Simulation summary

Sn2ZrTiO6 (space group #25) / SevenNet-l3i5 (machine-learned potential) / volume: 14.5 Å³/atom
SnGeSeTe (space group #31) / rev-vdW-DF2 / volume: 27.6 Å³/atom
InGaBi2 (space group #115) / PBEsol / volume: 34.7 Å³/atom
Se (space group #221), at 1 GPa / r2SCAN / volume: 22.0 Å³/atom [experimental value: Se (P21/c) at ambient pressure: volume = 29.25 Å³/atom (150 K, diffraction)]
LaAlO3 (space group R3) / SevenNet-0 (machine-learned potential) / volume: 12.8 Å³/atom [experimental value: LaAlO3 (Pm-3m): volume = 11.08 Å³/atom (diffraction)]
Al4P2AsSb (space group Pmm2), +3% uniaxial strain along [001] / PBE / volume: 23.9 Å³/atom
IrPtGe2 (space group #26), (010) biaxial strain, ε = -1.2% / PBE / volume: 16.2 Å³/atom
SiGe (space group #160) / r2SCAN / volume: 21.3 Å³/atom